Calculated properties

compound  symmetry  case  theory  average volume per atom [Å³ per atom]  experimental value
trigonal Sn2Ga2Te5  P-3m1  -  rVV10  30.9  -
ZnCo2Ge  Fm-3m  -  MACE-MPA-0 (machine-learned potential)  11.9  -
hexagonal Zr3O  P6_322  -1% uniaxial strain along [11-20]  MACE-MPA-0 (machine-learned potential)  18.2  unstrained Zr3O (R-3c): volume = 17.83 Å³/atom (diffraction)
MgZr2N3Cl  P4/mmm  -  AM05  13.6  -
monoclinic NbS2Cl2  C2/m  -2.4% uniaxial strain along [100]  r2SCAN+D3(BJ)  21.2  unstrained NbS2Cl2 (C2/m): volume = 21.75 Å³/atom (diffraction)
Cu3In2AlO6  C2/m  -1% uniaxial strain along [100]  CHGNet 0.3.0 (machine-learned potential)  12.8  -
wurtzite InN  P63mc  -  r2SCAN+D3(BJ)  15.5  volume = 15.39 Å³/atom (diffraction)
trigonal MgZn2O3  P-3m1  +3% biaxial strain in the (0001) plane  rigid-ion Morse (force field)  9.6  -
wurtzite indium(III) antimonide  -  -1% biaxial strain in the (0001) plane  DFT (r2SCAN)  34.7  unstrained InSb (F-43m): volume = 33.85 Å³/atom (diffraction)
InAl3P2Sb2  R3m  -  SevenNet-0 (machine-learned potential)  26.8  -
orthorhombic In2GaAlAs4  Pmm2  +0.5% biaxial strain in the (100) plane  PET-OMat-S (machine-learned potential)  26.7  -
monoclinic Mg3Cd3Zn2S8  C2/m  at 4.5 GPa  vdW-DF-cx  17.4  -
cubic germanium monoselenide  -  -  DFT (LDA)  20.9  GeSe (Pnma): volume = 22.57 Å³/atom (diffraction)
PbAs2S4  Pnma  -1.5% uniaxial strain along [001]  PET-MAD-S 1.6 (machine-learned potential)  23.8  unstrained PbAs2S4 (Pnma): volume = 23.16 Å³/atom (diffraction)
rhombohedral IrV3O6  R3m  -3% biaxial strain in the (0001) plane  DFT-PBE  21.2  -
trigonal AlB5N6  P31m  -  SevenNet-l3i5 (machine-learned potential)  6.7  -